DFT results

At the vdW-DF-C09 level, a (100) slab of Pt₂ZnGa₂ (P4/mbm, tetragonal) (13.9-Å-thick slab) (remark: doubtful: it includes the strain energy of another functional's geometry) shows a γ_surf of 1.98 J m⁻². According to GGA-PBEsol, LaScAgGa (F-43m, cubic) has an elastic stiffness constant C44 of 22.50 GPa, a ν (Hill average) of 0.378, a polycrystalline longitudinal sound velocity of 3.798 km s⁻¹, a transverse wave speed c_T in a polycrystalline solid of 1.684 km s⁻¹ and a Θ_D (elastic) of 199.4 K. According to SOGGA11, a Co_Ni center in TiTaNiAu (P4mm, tetragonal) (substituted fraction x = 1/8) has an average DOS within approximately ±0.4 eV of the Fermi level of 0.568 states/eV per atom. At the r2SCAN meta-GGA level, a Li_Nb center in A15 Nb₃Ir (substituted fraction x = 1/24) (remark: doubtful) shows a substitutional energy of 1.55 eV. According to BLYP, a (001) slab of Cu₄MnSe₄ (I-42m, tetragonal) (11.1-Å-thick slab) has an E_vac − E_F of 4.14 eV. Experimentally, FeNi (P4/mmm) has a volume of 11.49 Å³/atom (diffraction). According to r2SCAN meta-GGA, L10 FeNi (P4/mmm) has a mean atomic volume of 11.2 Å3/atom. According to HSE06 hybrid DFT, Mn₆Co₅Ni (Immm, orthorhombic) has a largest atomic spin magnetic moment of 3.625 μ_B. According to GGA-PBEsol, an Al_Co center (next to 8 Ga) in Co₃ZnGa₂ (P4/mmm, tetragonal) (substituted fraction x = 1/12) has a spin polarization around the Fermi energy of 0.92 %, a total magnetization of the cell of 0.573 μ_B and a largest atomic spin magnetic moment of 0.354 μ_B. At the HSE06 hybrid DFT level, a Va_Bi[0] center in α-PbBiVO₅ (32-atom supercell, referenced to the pure elements) shows an E_form of 6.57 eV. At the PET-OMat-S (machine-learned potential) level, CaPt₃PdB (P6/mmm, hexagonal) shows an E_f of -0.68 eV atom⁻¹. According to r2SCAN meta-GGA, a neutral Zn-on-Mg antisite in MgHgZn2Te4 (R3m) (32-atom cell) has a mean outward relaxation of the nearest neighbours around the defect of -0.096 Å and a maximum displacement of a host atom from its unrelaxed position of 0.139 Å. At the vdW-DF2 level, Ir₂B₃ (P6₃/mmc, hexagonal) shows an average DOS within approximately ±0.2 eV of the Fermi level of 0.224 states/eV per atom. According to TM, a v_Ag[0] center (site 2 of 5) in Ag₁₂InAl₃ (P4/mmm, tetragonal) (32-atom supercell, referenced to the pure elements) (remark: doubtful: it includes the strain energy of another functional's geometry) has an E_form of 1.29 eV. According to EV93, a (001) slab of Fe₂Co₃Pt₄ (C2/m, monoclinic) (22.5-Å-thick slab) has an average DOS within approximately ±0.2 eV of the Fermi level of 0.861 states/eV per atom, a spin polarization around the Fermi energy of -58.56 % and a largest atomic spin magnetic moment of 2.999 μ_B. At the r2SCAN+SOC level, the (100) surface of Sr3Mg2Zn7 (C2/m) (14.0 Å film) shows an average DOS within approximately ±0.2 eV of the Fermi level of 0.552 states/eV per atom. According to r2SCAN meta-GGA, Fe₅CoNi₄ (P4/m, tetragonal) has a cell parameter a of 5.744 Å, a c-axis lattice parameter of 3.412 Å, a crystallographic density D_x of 8.451 g/cm³, a mean nearest-neighbour distance of 2.473 Å and a shortest interatomic distance of 2.469 Å.